DFT results

Task: estimate the SevenNet-0 (machine-learned potential) result for InLu3O6 (space group Pm, no. 6).
Answer: volume 14 Å³ per atom

Q: What does DFT-PBEsol give for Cr2MoN4Zr (space group P3m1, no. 156) (remark: not the ground state)?
A: The volume is 10 Å³ per atom.

Task: estimate the DFT-PBEsol result for CuCo2O4 (space group R3m) (+3% uniaxial strain along [0001]).
Answer: volume 9 Å³ per atom

Task: estimate the DFT-r2SCAN result for ordered Mg0.25Cd0.5Zn0.25S (space group Pmmm, no. 47) (under an applied pressure of 3 GPa).
Answer: volume 18 Å³ per atom

Task: estimate the SevenNet-l3i5 (machine-learned potential) result for PdNi7Ge7Si (space group Pm) (-0.8% biaxial strain in the (001) plane).
Answer: volume 14 Å³ per atom

Task: estimate the DFT-PBE result for ordered Ba1.5Sr1.5PbS (space group P-4m2, no. 115).
Answer: volume 41 Å³ per atom

Q: What does PBEsol+U give for As2LuPZn3 (space group P-6m2, no. 187) (uniaxial [0001] strain of -0.5%)?
A: The volume is 24 Å³ per atom.

Q: What does DFT-PBEsol give for ordered PdNiSi0.5Ge1.5 (space group Pm, no. 6) ((001) in-plane biaxial strain of +2%)?
A: The volume is 14 Å³ per atom.

Task: estimate the DFT (LDA) result for AgW (space group Cmmm, no. 65).
Answer: volume 16 Å³ per atom

Task: estimate the PET-OMat-S+D3(BJ) (machine-learned potential) result for Al2Ge4O11 (space group P-1, no. 2) (uniaxial [010] strain of +1%).
Answer: volume 14 Å³ per atom

Q: What does revPBE give for InSb (space group C2/m, no. 12)?
A: The volume is 29 Å³ per atom.
When InSb (F-43m) is measured, the volume is 33.98 Å³/atom (diffraction).

Q: What does DFT-PBE give for ordered Sn0.2Si0.8C (space group P3m1, no. 156) ((11-20) in-plane biaxial strain of +1.5%)?
A: The volume is 12 Å³ per atom.

Q: What does PBE+D3(BJ) give for KPb2 (space group Fd-3m, no. 227)?
A: The volume is 35 Å³ per atom.
In experiments on KPb2 (P63/mmc), the volume is 34.44 Å³/atom (diffraction).

Q: What does PET-MAD-S 1.6 (machine-learned potential) give for NbW2MoSi8 (space group P2/m)?
A: The volume is 14 Å³ per atom.

Q: What does PET-OMAD-S (machine-learned potential) give for WGeSi (space group Pm)?
A: The volume is 14 Å³ per atom.

Task: estimate the DFT-PBE result for CsMo2O8Sc (space group P-3m1, no. 164) (uniaxial [1-100] strain of -0.5%).
Answer: volume 21 Å³ per atom

Q: What does DFT-PBE give for PSTe2Y2 (space group P-3m1, no. 164)?
A: The volume is 25 Å³ per atom.

Task: estimate the DFT-PBEsol result for ordered SnSe0.8Te0.2 (space group C2/m, no. 12).
Answer: volume 27 Å³ per atom

Q: What does DFT-PBEsol give for MnPt (space group P4/mmm) (+2% biaxial strain in the (001) plane) (remark: doubtful: the run may have ended in a false, metastable or unconverged electronic or spin state)?
A: The volume is 14 Å³ per atom.
In experiments on unstrained MnPt (P4/mmm), the volume is 14.66 Å³/atom (diffraction).

Task: estimate the DFT-PBE result for Pd3PtAl3Ge (space group R3) (+1.6% biaxial strain in the (0001) plane).
Answer: volume 15 Å³ per atom

Q: What does PW91 give for MgCu2-type SrAl2 (space group Fd-3m)?
A: The volume is 24 Å³ per atom.

Task: estimate the AM05 result for CGa2S (space group R3m, no. 160) (uniaxial [0001] strain of -2%).
Answer: volume 16 Å³ per atom

Task: estimate the MACE-MPA-0 (machine-learned potential) result for Pb3Ti2SnO9 (space group Pm) (-0.8% uniaxial strain along [010]).
Answer: volume 15 Å³ per atom

Q: What does DFT-PBE give for hexagonal BaZrSe3 (space group P63/mmc) (at 1 GPa)?
A: The volume is 28 Å³ per atom.